DFT results

With r2SCAN+rVV10, we obtain for ZrSbAs [Pnma, #62] a density of 7.19 g/cm³, an energy above competing phases of 162 meV/atom, a cohesive energy of 4.68 eV/atom and a states at Fermi level of 0.21 per eV per atom. Calculations on ThCu$_5$Sb$_3$ [Cmcm, #63] with r2SCAN+rVV10 yield a density of 9.00 g/cm³, an energy above competing phases of 157 meV/atom, a cohesive energy of 4.10 eV/atom and a states at Fermi level of 0.14 per eV per atom. Calculations on Cu$_9$Ta$_{10}$F$_{60}$ [P-1, #2] with r2SCAN+U yield a bulk modulus of 14 GPa. Calculations on ScCoNi$_3$As$_4$ [Pm, #6] with r2SCAN+rVV10 yield a formation energy of -0.50 eV/atom. Calculations on ZnAl$_4$As$_4$Se [R3m, #160] with r2SCAN+rVV10 yield a net magnetic moment of 0.00 μB/atom. Calculations on the (210) surface of Pm3TlC [Pm-3m] with r2SCAN+rVV10 yield a work function of 2.93 eV. Calculations on Ti$_3$Mn [Fm-3m, #225] with DFT (r2SCAN) yield a net magnetic moment of 0.32 μB/atom. Calculations on Ca3Ag4Au3 [Pnma] with DFT (r2SCAN) yield a density of 8.58 g/cm³, an energy above competing phases of 44 meV/atom, a cohesive energy of 3.28 eV/atom and a states at Fermi level of 0.40 per eV per atom. Calculations on MgFe$_2$Ni$_3$Sb$_3$ [Imm2, #44] with DFT (r2SCAN) yield a magnetisation with spins free to turn of 0.50 T and a lead of the lowest order, collinear or not, over parallel spins of 4 meV per magnetic atom. Calculations on NaFe$_4$N$_4$ [R-3m, #166] with DFT (r2SCAN) yield a density of 4.96 g/cm³, an energy above competing phases of 31 meV/atom, a cohesive energy of 4.47 eV/atom and a states at Fermi level of 0.13 per eV per atom. Calculations on a (013)-oriented Ni$_4$Pd surface [Immm, #71] with r2SCAN+rVV10 yield a surface energy of 2.41 J/m2. With r2SCAN+rVV10, we obtain for Rh$_2$Al$_2$Bi [P3m1, #156] a calculated band gap of 0.00 eV. Calculations on CsRbSrSi$_4$ [R3, #146] with DFT (r2SCAN) yield a net magnetic moment of 0.00 μB/atom. With the Hubbard-I limit (on PBEsol, with multiplets scaled to measurement), we obtain for Sm$_{16}$AsS$_{15}$ [Pmmm, #47] a height of the empty 4f level above the Fermi level of 0.39 eV and a valence of the lanthanide in the Hubbard-I limit of 3. Calculations on NiTaO$_4$ [I4$_1$md, #109] with a test of r2SCAN+U's magnetic order (no splitting calculated) (remark: not an altermagnet) yield a mean altermagnetic splitting in HSE06 of 0.000 eV. With DFT (r2SCAN), we obtain for Hf$_2$B [P6$_3$/mmc, #194] a volume of 16.2 Å³/atom.